compound	symmetry	case	experimental value	method	result
Hf3ZrO8	P-4m2	-	-	WC	CBM effective mass 1.07 m₀
MnNi3	P4/mmm	+0.8% uniaxial strain along [001]	unstrained MnNi3 (Pm-3m): ordered moment = 3.18 μB (for Mn, ordered alloy, average Mn moment)	DFT (PBE)	largest local spin magnetic moment μ<sub>spin</sub> 2.918 μB; strain energy E<sub>s</sub> 0.308 meV/atom; stress along the uniaxial loading direction (positive for tension) 1.134 GPa
CoSe	P63/mmc	-1.2% uniaxial strain along [0001]	-	r2SCAN meta-GGA	near-Fermi-level density of states (DOS, window half-width ≈ 0.2 eV) 0.798 states/eV per atom; strain energy E<sub>s</sub> 0.765 meV/atom; stress along the uniaxial loading direction (positive for tension) -1.402 GPa
Sr<sub>3</sub>Tc<sub>2</sub>O<sub>8</sub>	R-3m	same cell size and shape as Sr<sub>3</sub>Mn<sub>2</sub>O<sub>8</sub>	-	DFT (PBEsol)	near-Fermi-level density of states (DOS, window half-width ≈ 0.4 eV) 0.710 states/eV per atom
Hf<sub>2</sub>IrAgSn<sub>2</sub>	R3m	+1.6% [1-100] uniaxial strain, lateral dimensions fixed	-	DFT (PBE)	orientationally averaged effective hole mass (harmonic average) 0.399 m₀
TiTaRuCo	P4mm	-	-	LDA (VWN)	near-Fermi-level density of states (DOS, window half-width ≈ 0.2 eV) 1.084 states/eV per atom; ⟨v<sub>F</sub>⟩ 2.678 10⁵ m/s; spin polarization near the Fermi level -2.63 %; largest local spin magnetic moment μ<sub>spin</sub> 0.741 μB
wolframite-type ScTaO4	P2/c	-1.5% uniaxial strain along [001]	-	DFT (PBE)	volume 11.9 A^3/atom
FeCoPdNi	Pmm2	same cell size and shape as FePtPdNi	unstrained FeCoPdNi (alloy, Fm-3m): saturation moment per atom = 1.453 μB (50 K, isothermal magnetization)	DFT (PBEsol)	magnetization M 1.41 Bohr magnetons per atom
soda niter (NaNO<sub>3</sub>)	-	+0.75% [0001]/[11-20] shear strain	-	DFT (PBEsol)	strain energy E<sub>s</sub> 0.054 meV/atom; shear stress component 0.106 GPa
Al<sub>3</sub>B<sub>3</sub>N<sub>5</sub>P	Amm2	-	-	PET-OMAD-S (machine-learned potential)	volume 10.8 A^3/atom
Sc2TiFe2Ge3	Cmcm	-	-	DFT (PBE)	E<sub>form</sub> -0.56 eV/atom
ordered CoIrGe<sub>0.5</sub>Si<sub>1.5</sub>	Pm	-	-	DFT (PBEsol)	average distance from the Ir site to its 10 nearest neighbors 2.634 Å
SnZn3O4	P3m1	-	-	MACE-MPA-0 (machine-learned potential)	single-crystal elastic constant C11 139.1 GPa; single-crystal elastic constant C12 74.85 GPa; single-crystal elastic constant C13 50.02 GPa; single-crystal elastic constant C33 152.3 GPa; single-crystal elastic constant C44 -27.11 GPa
MoReP<sub>2</sub>Cl<sub>2</sub>	P-6m2	under 4 GPa pressure	-	PBE+D3(BJ)	volume change -5.175 %
ZrNi<sub>4</sub>Zn	F-43m	+1.6% biaxial (110) strain at constant perpendicular cell length	-	PET-OMat-S (machine-learned potential)	strain energy E<sub>s</sub> 7.509 meV/atom; average of the two in-plane principal stresses (tension taken as positive) 5.622 GPa
CeMg	Pm-3m	+1.6% uniaxial strain along [001]	-	DFT (PBEsol)	⟨v<sub>F</sub>⟩ 0.917 10⁵ m/s; strain energy E<sub>s</sub> 0.386 meV/atom; stress along the uniaxial loading direction (positive for tension) 0.249 GPa